PET-OMAD-S (machine-learned potential) run on GaAl2BN4 in P3m1, trigonal (remark: without LO-TO splitting) finished: top zone-centre optical mode = 1089 1/cm
HSE06@PBE run on NaAgNb2O6 in R3, rhombohedral, at 2 GPa finished: calculated band-gap energy = 3.9 eV
CHGNet 0.3.0 (machine-learned potential) run on Ti3Co3Si2Ge in P-6, hexagonal finished: atomic volume = 13 Å^3/atom
PET-OMAD-S (machine-learned potential) run on ScBiO2Te in I4mm, -1% biaxial strain in the (110) plane finished: E(ε) − E(0) = 2.194 meV atom⁻¹, average in-plane normal stress (+ tensile, − compressive) = -1.971 GPa
GGA-PBE run on lithium ferrophosphate in I-4, tetragonal finished: atomic volume = 12 Å^3/atom [expt.: LiFePO4 (Pnma): volume 10.39 Å³/atom (293 K, diffraction)]
GGA-PBE run on ordered In0.5Al0.5N in P3m1, trigonal, biaxial ε_∥ = +1.5%, (0001) plane finished: harmonic mean of the directional hole effective masses = 0.389 m0, E(ε) − E(0) = 5.468 meV atom⁻¹, average in-plane normal stress (+ tensile, − compressive) = 4.294 GPa
GGA-PBEsol run on Cu6AlGe in Pmm2, orthorhombic, biaxial ε_∥ = +2%, (100) plane finished: a-axis length = 4.100 Å, cell length b = 5.274 Å, unit cell dimension c = 4.581 Å, density = 8.063 g/cm³, average nearest-neighbour interatomic distance = 2.547 Å, minimum first-shell distance around Cu = 2.541 Å
GGA-PBE run on B1 zirconium mononitride finished: density of states N(E) averaged over approximately E_F ± 0.2 eV = 0.340 states/eV per atom, average band velocity magnitude at E_F = 10.01 10⁵ m/s
PET-OMAD-S (machine-learned potential) run on YLuO3 in P3m1, +3.6% biaxial strain in the (0001) plane finished: E(ε) − E(0) = 10.74 meV atom⁻¹, average in-plane normal stress (+ tensile, − compressive) = 6.035 GPa
GGA-PBEsol run on SrHfC4 in C2/m, monoclinic finished: incompressibility = 114 GPa
revPBE run on WC-type hafnium mononitride finished: density of states N(E) averaged over approximately E_F ± 0.2 eV = 0.754 states/eV per atom, average band velocity magnitude at E_F = 3.453 10⁵ m/s
GGA-PBEsol run on ordered Sn0.5Ge0.5AlO3 in R3, rhombohedral, +2.4% (0001) biaxial strain, out-of-plane dimension fixed finished: E(ε) − E(0) = 15.74 meV atom⁻¹, average in-plane normal stress (+ tensile, − compressive) = 10.20 GPa
GW (G0W0 from PBE) run on CuPt-ordered InGaP2 in R3m finished: calculated band-gap energy = 1.5 eV [expt.: band gap 1.85 eV (CuPt-ordered, 298 K, ordered alloy, smallest gap observed)]
GGA-PBEsol run on Mo4GaSe8 in F-43m, -0.8% biaxial strain in the (001) plane (remark: doubtful: the smearing may have much effect on the result) finished: spin polarization near the Fermi level = -19.65 %, maximum spin magnetic moment on a single atom = 0.162 Bohr magnetons
GGA-PBEsol run on Fe3CoNi2 in P3m1 finished: atomic volume = 11 Å^3/atom
LDA run on ordered Ga0.6Al0.4As in R3m, rhombohedral finished: calculated minimum direct energy gap = 0.844 eV [expt.: Ga0.6Al0.4As (alloy, F-43m): band gap 1.92 eV (film, 296 K, band-edge photoluminescence peak energy, composition by AES)]
rev-vdW-DF2 run on PbSnO2 in P4mm, tetragonal finished: G_Hill = 19.90 GPa, isotropic Young's modulus in the Voigt–Reuss–Hill (VRH) scheme = 50.51 GPa, C11 = 82.65 GPa, C12 = 75.32 GPa, C13 = 16.98 GPa
GGA-PBE run on ordered Mg0.5Zn0.5O in I-42d, tetragonal finished: static k value = 8
LDA run on WNb in Pm-3m, cubic, at 4 GPa finished: density of states N(E) averaged over approximately E_F ± 0.2 eV = 0.511 states/eV per atom, average band velocity magnitude at E_F = 9.225 10⁵ m/s
PET-MAD-S 1.6+D3(BJ) (machine-learned potential) run on wurtzite zinc telluride in P63mc, hexagonal finished: atomic volume = 28 Å^3/atom [expt.: volume 27.59 Å³/atom (diffraction)]
GGA-PBEsol run on NiSb2 in Pnnm, -2.4% biaxial strain in the (001) plane finished: density of states N(E) averaged over approximately E_F ± 0.2 eV = 0.404 states/eV per atom
GGA-PBE run on Nb2CN in C2/m, monoclinic, biaxial ε_∥ = -4.5%, (001) plane finished: density of states N(E) averaged over approximately E_F ± 0.4 eV = 0.406 states/eV per atom, E(ε) − E(0) = 94.90 meV atom⁻¹, average in-plane normal stress (+ tensile, − compressive) = -33.05 GPa
rSCAN run on Ga3Al3P5As in P3m1, trigonal, biaxial ε_∥ = +1%, (0001) plane finished: harmonic mean of the directional hole effective masses = 0.359 m0
LDA run on Ba2InSbSe5 in Cmc21, orthorhombic, biaxial ε_∥ = +1.5%, (001) plane finished: harmonic mean of the directional hole effective masses = 0.576 m0, E(ε) − E(0) = 2.439 meV atom⁻¹, average in-plane normal stress (+ tensile, − compressive) = 0.926 GPa